Measurements on BeSe (F-43m) find an electronic permittivity of 6.1. At the hybrid DFT (HSE06) level, wurtzite BeSe in P6₃mc, hexagonal shows a high-frequency dielectric constant ε∞ of 5.55, a RI of 2.36, a Δn of 0.027, a reflectivity below the band gap of 0.163 and an αe of 4.96 Å³ per formula unit.

According to DFT (r2SCAN), phenakite-type BeP₂N₄ has a high-frequency dielectric constant ε∞ of 4.21, an ionic part of the relative permittivity of 4.04, a RI of 2.05, a Δn of 0.022, a reflectivity below the band gap of 0.119 and an αe of 8.00 Å³ per formula unit.